Simulation summary

Within DFT-PBEsol, the (11-20) surface of Y2PtTe (space group R-3m) (10.2 Å slab) is found to have a vacuum work function of 3.5 eV. Sc4In2AlN7 (space group Cm) was studied in HISS, where its calculated maximum gap around the Fermi energy equals 2.904 eV and its calculated energy of the lowest unoccupied state relative to the highest occupied state equals 2.904 eV. Within BEEF-vdW, Cd on the Zn site (site 3 of 3) in Sr2Pd4Zn5 (space group Fmmm) (substitution level 1/15) (remark: doubtful: it includes the strain energy of another functional's geometry) is found to have a substitution energy of 0.4 eV. IrF4 (space group Fdd2) was studied in DFT-PBEsol, where its length of lattice vector a equals 9.346 Å, its lattice parameter b equals 9.548 Å, its lattice constant c equals 5.860 Å, its crystal density equals 6.813 g cm⁻³, its mean NN distance equals 1.908 Å and its smallest interatomic separation equals 1.864 Å. Experiment gives it a = 9.25 Å (296 K, X-ray powder diffraction, on the paper's own axes).